DFT results

formula, symmetry, system, observed, method, cell volume per atom [Å³/atom]
wurtzite InN, P63mc, -, volume 15.39 Å³/atom (diffraction), MACE-MPA-0 (machine-learned potential), 16.2
CuPt-type In0.5Ga0.5As, -, +0.5% uniaxial deformation along [0001], -, SevenNet-0+D3(BJ) (machine-learned potential), 25.8
Sn2Ge5Pb, "P3m1, no. 156", -, -, PBE, 29.8
CdTe, -, -, volume 34.01 Å³/atom (diffraction), SCAN, 34.5
Ti8CN3, "C222, no. 21", biaxially strained by +2% in the (001) plane, -, PET-MAD-S 1.6 (machine-learned potential), 13.1
Ni3Zn4, "C2/m, no. 12", -, -, PBEsol, 13.5
Ni2PO5, "I41/amd, no. 141", -, -, PBE+U, 10.8
YHfC4, "Pmmm, no. 47", biaxially strained by +0.5% in the (001) plane, -, PBEsol, 10.2
CrNiAl, "Amm2, no. 38", -, -, PBE, 13.2
VAl2Ge, P4/mmm, -, -, PBE, 15.1
Ru, Fm-3m, -, Ru (P63/mmc): volume 13.57 Å³/atom (diffraction), WC, 13.5
ordered In0.75Al0.25N, "C2/m, no. 12", +1% uniaxial deformation along [010], -, PBE, 12.0
Co2PtPd, "Cmmm, no. 65", -2% uniaxial deformation along [001], -, PBE, 13.3
ordered Sn0.9Si0.1, "R3m, no. 160", -, -, GFN1-xTB (tight binding), 32.9
Nb5C6, P63/mcm, -, -, PET-OMat-S (machine-learned potential), 12.2
Y2Sc2InN5, "C2/m, no. 12", -, -, r2SCAN, 13.0